Simulation summary

[DFT (PBEsol)] Re3As2S3 [P-62m], on the lattice of Re3P2S3: density of states within about 0.2 eV of the Fermi level = 0.638 states/eV per atom
[DFT (PBEsol)] LaCoAl4 [Pmma]: density of states within about 0.4 eV of the Fermi level = 0.305 states/eV per atom
[GW (G₀W₀@PBE)] PbSiC2 [R3m]: computed band gap = 1.16 eV
[GLLB-SC] Li2TaVO6 [R3], +3% uniaxial strain along [0001]: computed band gap = 3.89 eV
[PET-OMat-S (machine-learned potential)] Ti3Mn3InSb [Amm2], +0.8% biaxial strain in the (001) plane: volume = 16.7 Å³/atom
[DFT (PBEsol)] SiGe [P63/mmc]: density of states within about 0.2 eV of the Fermi level = 0.364 states/eV per atom, mean Fermi velocity = 11.19 10⁵ m/s, energy relative to the Cm structure = 242.4 meV/atom
[PBE+U] Mn2Fe2PbO8 [P21/c]: lattice constant a = 5.716 Å, lattice constant b = 6.759 Å, lattice constant c = 8.946 Å, β of the conventional cell = 110.9 °
[DFT (PBEsol)] Co4GeSi3 [P21], +0.5% uniaxial strain along [001]: volume = 11.0 Å³/atom
[PBE+U] Eu3Co6Ga2 [Im-3m]: computed gap between filled and empty bands at the mesh's k-points, which can be wider than the band gap (0 if under 0.1 eV) = 0.00 eV
[DFT (PBEsol)] CsCl-type YZn: density of states within about 0.2 eV of the Fermi level = 1.155 states/eV per atom, mean Fermi velocity = 2.881 10⁵ m/s, shear modulus (Hill average) = 35.23 GPa, Young's modulus (Hill average) = 89.90 GPa, elastic constant C11 = 97.03 GPa, elastic constant C12 = 51.75 GPa; vs measured: C11 = 99.7 GPa (single crystal, single-crystal measurement), C12 = 46.5 GPa (single crystal, single-crystal measurement)
[optB88-vdW] CsSbP2O8 [P-3], -1.6% uniaxial strain along [0001]: volume = 15.6 Å³/atom; vs measured: unstrained CsSbP2O8 (P-3): volume = 15.50 Å³/atom (293 K, diffraction)
[DFT (PBE)] Ta2NbCN2 [Pm]: volume = 11.8 Å³/atom
[DFT (PBEsol)] CdMg3SeTe3 [Pmm2]: transverse speed of sound in a polycrystal = 1.732 km/s, elastic Debye temperature = 183.2 K
[DFT (PBE)] Li2AgGe [R-3m], at 1.5 GPa: computed band gap = 0.00 eV
[non-SCC DFTB (tight binding)] silica [I4/mmm], +1.5% biaxial strain in the (001) plane: energy relative to the unstrained cell = 4.209 meV/atom, mean in-plane stress, positive in tension = 2.711 GPa
[r2SCAN meta-GGA] MgHgCrF6 [P42nm]: largest spin moment on one atom = 3.690 μB